First-principles data

compound; space group; system; functional; remark; result; measured
Sr2CaSnO; P4/mmm; -; GGA-PBEsol; -; bulk modulus K 52 GPa; -
VSn2; Fddd; -; GGA-PBEsol; -; "density of electronic states g(E) within roughly 0.4 eV on either side of the Fermi level 0.692 states/eV per atom; energy relative to the P6422 phase -194.4 meV atom⁻¹"; -
Cs2SeI6; Fm-3m; -; r²SCAN; -; conduction-band effective mass 0.28 m_0; -
Hg2Zn6SeSTe6; Cm; -; HSE; -; "theoretical density 6.064 g/cm^3; mean nearest-neighbour (NN) spacing 2.583 angstrom; b-axis lattice constant 4.333 angstrom; unit-cell parameter c 7.499 angstrom; interaxial angle β in the conventional cell 95.05 °; mean distance d_avg of the 4 nearest atoms from the Hg site 2.691 angstrom"; -
dry ice (CO2); -; +3% [110] uniaxial strain, lateral dimensions fixed; PET-OMat-S+D3(BJ) (machine-learned potential); -; "ΔE vs. the undeformed cell 0.433 meV atom⁻¹; tension-positive uniaxial stress 0.315 GPa"; -
Ir4Zn3Si; I4/mmm; -; r²SCAN; -; "density of electronic states g(E) within roughly 0.2 eV on either side of the Fermi level 0.222 states/eV per atom; shear modulus (VRH average) 110.0 GPa; E_Hill 287.8 GPa; elastic stiffness coefficient c11 411.7 GPa; elastic stiffness coefficient c12 167.5 GPa; elastic stiffness coefficient c13 182.8 GPa"; -
InGa3AsBi3; Amm2; -; PET-OMat-S (machine-learned potential); -; formation energy -0.03 eV per atom; -
Mg4SnSe5; R-3m; shear strain of +3.38% between the [0001] and [11-20] directions; r²SCAN; -; "hole effective mass (harmonic mean over directions) 0.629 m_0; ΔE vs. the undeformed cell 3.343 meV atom⁻¹; shearing stress (τ) 1.449 GPa"; -
NaBiCl6; R-3m; -; WC; -; V/N 32.1 Å3/atom; -
Ga3As2Sb; P31m; -; HSE; -; computed band gap E_g 0.44 eV; -
NbMo3Co3; P-6m2; -2.25% [11-20] uniaxial strain, lateral dimensions fixed; EV93; -; density of electronic states g(E) within roughly 0.2 eV on either side of the Fermi level 0.966 states/eV per atom; -
orthorhombic MgSiN2; -; under 2 GPa pressure; HSE06+BSE; -; "reflectivity R(λ = 589 nm) 13.11 %; refractive index at a wavelength of 589 nm 2.135"; -
Mg2Ti4CN; P-3m1; keeping the Mg2Zr4CN lattice; SCAN; -; density of electronic states g(E) within roughly 0.2 eV on either side of the Fermi level 0.809 states/eV per atom; -
Li3AsO4; P-43n; +3% biaxial strain in the (001) plane, other dimensions held; HSE; -; "mean nearest-neighbour (NN) spacing 1.841 angstrom; shortest As–X distance (X in the first shell) 1.701 angstrom; longest As–X distance (X = first-shell neighbor) 1.701 angstrom"; -
Ir4PtNi; Pm; -; GGA-PBEsol; -; magnetic moment 0.06 μ_B/atom; -
C22H18O2; P-1; under 2 GPa pressure; rVV10; -; lowest zone-center optical phonon frequency (negative if imaginary) 55.39 cm^-1; -
In5PAs3Sb; Imm2; -; PET-OMAD-S (machine-learned potential); -; Debye temperature from elastic constants 226.8 K; -
FeCo3Au3; Cm; +1.5% uniaxial strain along [100]; HSE; doubtful: the cells may be in different spin or electronic states, so their differences needn't come from the stated change; "density of electronic states g(E) within roughly 0.2 eV on either side of the Fermi level 0.277 states/eV per atom; spin polarization near the Fermi level -25.75 %; maximum spin magnetic moment on a single atom 3.384 Bohr magnetons"; -
Cd4Mg3S6Se; R3m; -; GGA-PBEsol; -; formation energy -0.94 eV per atom; -
Li7TaO6; R3; +1% biaxial strain parallel to (10-10), zero out-of-plane strain; LDA; doubtful: the differences between the cells may be largely numerical noise or rounding; hole effective mass (harmonic mean over directions) 1.208 m_0; -
Fe; Fm-3m; -; PBEsol+DMFT; -; "maximum dynamically screened moment of a d shell in the paramagnetic state 0.601 Bohr magnetons; max. d-shell μ_inst 1.915 Bohr magnetons; quasiparticle mass enhancement 1.872"; -
NaNiO2; P2/c; -; HSE; -; maximum spin magnetic moment on a single atom 0.886 Bohr magnetons; NaNiO2 (monoclinic Jahn-Teller distorted layered structure, C2/m): ordered moment = 1 μB (powder, for Ni, neutron diffraction)
NaCaSb; F-43m; -; HSE; -; "theoretical density 3.061 g/cm^3; mean nearest-neighbour (NN) spacing 3.193 angstrom; a-axis length 7.375 angstrom; mean distance d_avg of the 8 nearest atoms from the Sb site 3.193 angstrom"; -
MgSc2Rh; P4/mmm; -; HSE; -; bulk modulus K 75 GPa; -